Computed values

At the PET-OMat-S (machine-learned potential) level, Ga<sub>3</sub>AlN<sub>2</sub>PSb (Imm2) shows an energy of formation of -0.13 eV per atom.
At the DFT (PBEsol) level, a Zr<sub>W</sub> center (next to 8 W) in W<sub>5</sub>V<sub>3</sub> (Im-3m) (substituted fraction x = 1/20) shows a density of states within about 0.4 eV of the Fermi level of 0.705 states/eV per atom.
According to HSE06 hybrid DFT, Cd substituting for Mg in MgY2N (P63/mmc) (1 in 8) has a density of states within about 0.4 eV of the Fermi level of 0.716 states/eV per atom.
At the r2SCAN meta-GGA level, AuAsTe (C2/m) shows a shortest distance between two atoms of 2.503 Å.
According to r2SCAN meta-GGA, the (11-20) surface of Hg<sub>2</sub>Cd<sub>2</sub>STe<sub>3</sub> (R3m) (9.0 Å thick film) has an electron affinity of 4.19 eV.
At the HSE06 hybrid DFT level, the (010) surface of monoclinic Cu<sub>2</sub>SiS<sub>3</sub> (16.6 Å thick film) shows a computed smallest direct gap of 2.063 eV. As measured, bulk Cu2SiS3 (Cc) has a band gap of 2.56 eV (powder).
At the r2SCAN+D3(BJ)-ATM level, BaScB2O6 (R-3) shows a density of states within about 0.4 eV of the Fermi level of 0.440 states/eV per atom.
According to DFT (PBEsol), Pt2SnGeSe2 (P21) has an energy of mixing from PtSnSe and PtGeSe in the Pca21 structure of 20.06 meV/atom.
According to r2SCAN meta-GGA, a neutral S vacancy (6-fold site) in a sheet of CaBi2S4 (28-atom cell) (remark: doubtful) has an electron affinity of 5.13 eV.
According to DFT (PBEsol), a Li<sub>Zn</sub> center (site 1 of 4) in Zn<sub>4</sub>HgCd<sub>3</sub>S<sub>8</sub> (Pm) (substituted fraction x = 1/8) has a substitution energy of 0.26 eV.
According to r2SCAN meta-GGA, the (010) surface of VLiF<sub>4</sub> (Cmmm) (10.0 Å thick film) has a surface energy of 0.19 J/m².
At the HSE06 hybrid DFT level, Ti<sub>3</sub>AsSe<sub>3</sub> (P6<sub>3</sub>/m) shows a density of states within about 0.4 eV of the Fermi level of 0.494 states/eV per atom.
According to r2SCAN meta-GGA, the (001) surface of Pd<sub>2</sub>B (Pnnm) (6.2 Å thick film) has a mean distance to the nearest neighbour of 2.052 Å, a distance between the film's outermost nuclei of 4.509 Å and a shortest distance between two atoms of 2.043 Å.
At the r2SCAN meta-GGA level, the (010) surface of SnZrS3 (Pnma) (7.4 Å film) shows an electron affinity of 4.38 eV.
According to HSE06 hybrid DFT, a Pd<sub>Ir</sub> center in Zn<sub>3</sub>RhIr<sub>2</sub>Y<sub>3</sub> (P-62m) (x_Pd = 25%) has a density of states within about 0.4 eV of the Fermi level of 0.422 states/eV per atom.
According to r2SCAN+SOC, Ir<sub>5</sub>NbTa<sub>3</sub> (Imm2) (remark: doubtful: it includes the strain energy of another functional's geometry) has an energy of mixing from Ta4Ir5 and Nb4Ir5 in the I4/mmm structure of -2.846 meV/atom.